Calculated properties

Formula, Space group, System, Method, Remark, Atomic volume [Å3/atom], measured
InPd5, "Cmmm, #65", -, GGA-PBEsol, -, 15.2, -
ScInK2I6, "R3, #146", -, GGA-PBEsol, -, 42.6, -
Nb2PtAl3, P63/mmc, -, r2SCAN meta-GGA, -, 15.6, -
SnS, "P6_3/mmc, #194", -, r2SCAN meta-GGA, -, 24.9, SnS (Pnma): volume 24.19 Å³/atom (diffraction)
Sc6Ni2Ru3, Immm, -, SevenNet-l3i5 (machine-learned potential), -, 17.8, -
Ca4O2TeSe, "Amm2, #38", -, GGA-PBEsol, -, 22.1, -
Sr6CSCl6, "P4/mmm, #123", -, GGA-PBEsol, -, 28.3, -
ZnCd2PbSe4, "Pm, #6", "Pm ordering, 62% unlike pairs", PET-OMat-S (machine-learned potential), -, 30.1, -
Ga5CoHf, "P4/mmm, #123", -, r2SCAN meta-GGA, -, 15.7, -
RbGeBi, "P6_3mc, #186", -, DFT-LDA, -, 33.7, -
GaAgZr, "P-62m, #189", -, N12, -, 18.2, -
CoRb2F6, "Fm-3m, #225", -2.4% [001] uniaxial strain, GGA-PBEsol, doubtful, 16.5, unstrained CoRb2F6 (Fm-3m): volume 16.82 Å³/atom (diffraction)
Zn2SrO3, "Immm, #71", -, HSE06 hybrid DFT, -, 12.4, -
ZrCoCu4, F-43m, -, MACE-MPA-0 (machine-learned potential), -, 13.3, -
cubic CuLaO3, -, -, r2SCAN meta-GGA, -, 11.3, CuLaO3 (P4/mmm): volume 11.59 Å³/atom (diffraction)
dimorphite (As4S3), -, external pressure of 2 GPa, r2SCAN+D3(BJ), -, 23.4, As4S3 (Pnma) at ambient pressure: volume 26.08 Å³/atom (diffraction)
CuMo4Ti, "F-43m, #216", -, MACE-MPA-0 (machine-learned potential), -, 16.0, -
SnPbTeSe, "Pmm2, #25", -1.5% [100] uniaxial strain, HSE06 hybrid DFT, -, 31.4, -
PtW8, "I4/mmm, #139", external pressure of 16 GPa, PET-OMat-S (machine-learned potential), -, 15.4, -
Pt2SnSSe5, "P3m1, #156", "(0001) biaxial strain, ε = -1.2%", HSE06+D3, -, 22.2, -
V2Ti3C3N2, "I4/mmm, #139", -, MACE-MPA-0 (machine-learned potential), -, 9.5, -
Ga3As2Se, "P-3m1, #164", -, r2SCAN meta-GGA, -, 19.3, -
Cu2Pt4Se3S3, "P3m1, #156", -, GGA-PBEsol, -, 17.4, -
V2Fe2O7, "C2/c, #15", -, r2SCAN meta-GGA, -, 13.2, -
Ta2HfN, "P4/nmm, #129", -, r2SCAN meta-GGA, -, 15.1, -
chalcopyrite ZnGeAs2, I-42d, at 1 GPa, HSE06 hybrid DFT, -, 22.4, ZnGeAs2 (I-42d) at ambient pressure: volume 22.40 Å³/atom (diffraction)
Cu2YGeP, "I4mm, #107", -, MS-B86bl, -, 15.9, -
Mg2C, "Fm-3m, #225", +2% [111] uniaxial strain, vdW-DF-cx, -, 14.1, -
Zn5NiPdSr, "Imm2, #44", -, r2SCAN meta-GGA, -, 17.7, -
NaCuSe, P63/mmc, -, HSE06 hybrid DFT, -, 20.3, NaCuSe (P4/nmm): volume 19.11 Å³/atom (diffraction)
AlInPSb, "P3m1, #156", -, SCAN, -, 27.1, -
Bi2Ru, "Fm-3m, #225", -, vdW-DF3-opt1, -, 24.2, -